First-principles data

| Crystal | Space group | Functional | Remark | Result | lab value |
|---|---|---|---|---|---|
| alpha-Sr2CrO4 | I4/mmm | vdW-DF | not the ground state | volume 13.7 Å³/atom | Sr2CrO4 (Pna21): volume = 14.80 Å³/atom (diffraction) |
| Li2CrTe2 | P-4m2 | PET-OMat-S (machine-learned potential) | - | shear modulus (Hill average) 6.68 GPa; Young's modulus (Hill average) 18.21 GPa; elastic constant C11 37.10 GPa; elastic constant C12 12.42 GPa; elastic constant C13 17.06 GPa; elastic constant C33 31.76 GPa | - |